Calculated properties

Compound  Symmetry  System  Theory  Remark  Result  measured
AgRu  P4/mmm  -  MS2  -  electronic DOS in a window of about ±0.2 eV centered on the Fermi energy 0.975 states/eV per atom; average Fermi velocity 3.874 10⁵ m/s; spin polarization near the Fermi level 34.45 %; max. atomic spin moment m_s 1.148 μ_B  -
tetragonal Fe4Ni2GaSn intermetallic  P-4m2, No. 115  -  GGA-PBEsol  -  mean atomic volume 12.2 Å³ per atom  -
orthorhombic scandium tantalum carbide (ScTaC2)  Pmmn, No. 59  -2% uniaxial strain along [100]  r²SCAN  -  longest Sc–neighbour distance in the first coordination sphere 2.340 angstrom; ⟨ε_⊥⟩ 0.397 %  -
La10Ag8ZnAu  I4/mmm  -  SevenNet-0 (machine-learned potential)  without LO-TO splitting  ω_max(Γ) 108 cm^-1  -
monoclinic chromium cadmium carbide (Cr2CdC)  Cm, No. 8  spins 120° spiral  rVV10  -  electronic DOS in a window of about ±0.4 eV centered on the Fermi energy 0.893 states/eV per atom  -
rhombohedral CuGeSe2  R-3m, No. 166  -  PET-OMAD-S (machine-learned potential)  -  Voigt–Reuss–Hill shear modulus 28.20 GPa; polycrystalline Young's modulus (Hill) 75.70 GPa; elastic stiffness constant C11 116.5 GPa; elastic stiffness constant C12 60.61 GPa; elastic stiffness constant C13 63.27 GPa; elastic stiffness constant C33 112.2 GPa  -
orthorhombic chromium platinum boride (Cr2PtB2)  Immm, No. 71  -  r²SCAN  not the ground state; doubtful  crystal density 10.59 g/cm^3; ⟨d_NN⟩ 1.986 angstrom; unit-cell parameter a 3.138 angstrom; unit-cell parameter b 4.655 angstrom; unit cell dimension c 6.887 angstrom; mean distance d_avg of the 4 nearest atoms from the Pt site 2.159 angstrom  -
L12 titanium trialuminide  Pm-3m, No. 221  -  PBEsol+DMFT  -  maximum dynamically screened moment of a d shell in the paramagnetic state 0.188 μ_B; highest instantaneous on-site magnetic moment of the d electrons 1.657 μ_B; quasiparticle mass renormalisation 1.135  -
monoclinic Hg3AsCl2Br  Pm, No. 6  -  v2-sregTM  -  hole effective mass m_h* harmonically averaged over directions 0.130 m₀  -
monoclinic Hf2Fe7 intermetallic  C2/m, No. 12  +1.12% shear strain between [100] and [010]  PET-OMat-S (machine-learned potential)  -  ΔE vs. the undeformed cell 0.273 meV atom⁻¹; τ 0.593 GPa  -
triclinic C4H5BrN2O  P-1, No. 2  at 2 GPa  LDA  -  mean atomic volume 9.1 Å³ per atom  C4H5BrN2O (P-1) at ambient pressure: volume 11.53 Å³/atom (293 K, diffraction)
Mo2P  I4/mcm  on the lattice of Mo2B  r²SCAN  -  ⟨d_NN⟩ 2.388 angstrom; mean distance d_avg of the 10 nearest atoms from the P site 2.390 angstrom  -
tetragonal TaNbRu3 intermetallic  I4mm, No. 107  -  r²SCAN  -  mean atomic volume 15.7 Å³ per atom  -
Mg2CoSn  P63/mmc  -  PBEsol+DMFT  -  maximum dynamically screened moment of a d shell in the paramagnetic state 0.198 μ_B; highest instantaneous on-site magnetic moment of the d electrons 1.318 μ_B; quasiparticle mass renormalisation 1.369  -
SrS  Pm-3m  at 3 GPa  AM05  -  hole effective mass m_h* harmonically averaged over directions 0.393 m₀  -
tetragonal DyCuPb intermetallic  P4/nmm, No. 129  -  r²SCAN  -  net magnetization 1.65 μ_B/atom  -